Simulation summary

* Hf₂CoCuGe₂ (R3m, rhombohedral): PBEsol volume 16.5 Å3/atom
* LuTaO4 (P2/c): PBE volume 12.4 Å3/atom [experimental value: volume = 11.92 Å³/atom (diffraction)]
* CdSnSiGeO7 (P1): PBE volume 12.9 Å3/atom
* BaPtSi₃ (I4mm, tetragonal): PBEsol volume 19.3 Å3/atom